Simulation summary

tetragonal Al2CeLaO6 (P4/mmm) by r²SCAN+U → magnetic moment on the cerium atom 0.97 μB
Na2CrCl6 (P21/c) by r²SCAN+U → magnetic moment on the chromium atom 2.16 μB
spinel MnCr2S4 (Fd-3m) by r2SCAN meta-GGA → magnetic moment on the chromium atom 2.79 μB, magnetic moment on the sulfur atom -0.06 μB [experiment: ordered moment 3 μB (powder, for Cr, 4.2 K, neutron diffraction)]
orthorhombic NpAgCsCl6 (Imma) by r²SCAN+U → magnetic moment on the neptunium atom 2.86 μB
orthorhombic AlIn2Ba8 (Immm) by r2SCAN meta-GGA → magnetic moment on the indium atom -0.06 μB, magnetic moment on the aluminum atom -0.04 μB
Ag3NpF8 (I4/mmm) by r²SCAN+U → magnetic moment on the neptunium atom 2.49 μB, magnetic moment on the fluorine atom -0.03 μB
tetragonal InNi4Mg3 (P4/mmm) by r2SCAN meta-GGA → magnetic moment on the nickel atom 0.33 μB
CsFe2SnCl8 (C2/m) by r²SCAN+U+rVV10 → magnetic moment on the iron atom 3.69 μB
hexagonal UCs3F8 (P6_3mc) by r²SCAN+U → magnetic moment on the uranium atom 0.87 μB
K2CrI4 (I4/mmm) by r²SCAN+U+rVV10 → magnetic moment on the chromium atom 3.82 μB
monoclinic Ce5LaN6 (C2/m) by r2SCAN meta-GGA → magnetic moment on the lanthanum atom 0.03 μB
Li2MnSbSe4 (P2/m) by r2SCAN meta-GGA → magnetic moment on the manganese atom 4.22 μB
CuFe3Cr8S16 (R3m) by r2SCAN meta-GGA → magnetic moment on the copper atom -0.10 μB
rhombohedral UThO4 (R-3m) by r²SCAN+U → magnetic moment on the uranium atom 1.73 μB
monoclinic Pd5Fe2 (C2/c) by r2SCAN meta-GGA → magnetic moment on the iron atom 3.48 μB
monoclinic Cr5HgSe8 (C2/m) by r2SCAN meta-GGA → magnetic moment on the mercury atom -0.10 μB
rhombohedral U3CeNa3Se8 (R-3m) by r²SCAN+rVV10 → magnetic moment on the cerium atom 0.98 μB, magnetic moment on the uranium atom 2.44 μB
C16H12NiO12 (P-1) by r²SCAN+rVV10 → magnetic moment on the nickel atom 1.69 μB
trigonal PtS2O6F2 (P-3) by r²SCAN+rVV10 → magnetic moment on the platinum atom 1.33 μB, magnetic moment on the oxygen atom 0.05 μB
monoclinic CrCoI6 (C2/c) by r²SCAN+U+rVV10 → magnetic moment on the cobalt atom 2.53 μB, magnetic moment on the chromium atom 3.15 μB
monoclinic Pa2IBr8 (C2/m) by r²SCAN+rVV10 → magnetic moment on the protactinium atom 0.47 μB
ScCrO4 (Fddd) by r²SCAN+U → magnetic moment on the chromium atom 0.79 μB
monoclinic RuCuSrO5 (C2/c) by r²SCAN+U → magnetic moment on the copper atom -0.55 μB, magnetic moment on the ruthenium atom 0.97 μB
trigonal Fe2TlBr6Cl2 (P-3) by r²SCAN+U+rVV10 → magnetic moment on the thallium atom -0.20 μB, magnetic moment on the iron atom 3.77 μB, magnetic moment on the bromine atom 0.06 μB, magnetic moment on the chlorine atom 0.19 μB
cubic Ta3NpK4O12 (Im-3m) by r2SCAN meta-GGA → magnetic moment on the neptunium atom 1.76 μB
triclinic WTlH2Cl8 (P-1) by r²SCAN+U+rVV10 → magnetic moment on the tungsten atom 0.63 μB
RbCr2SnO8 (C2/m) by r²SCAN+U → magnetic moment on the chromium atom 0.42 μB
orthorhombic CrBaCsF6 (Imma) by r²SCAN+U → magnetic moment on the chromium atom 2.39 μB
Ti2Pd2In (P4/mbm) by r2SCAN meta-GGA → magnetic moment on the titanium atom 0.05 μB
BaCr(PO4)2 (P-3) by r²SCAN+U → magnetic moment on the chromium atom 1.77 μB
triclinic TiK2CsBr6 (P1) by r²SCAN+U+rVV10 → magnetic moment on the titanium atom 0.89 μB
orthorhombic Pt6Rh2Co (Fmmm) by r2SCAN meta-GGA → magnetic moment on the cobalt atom 2.36 μB, magnetic moment on the rhodium atom 0.90 μB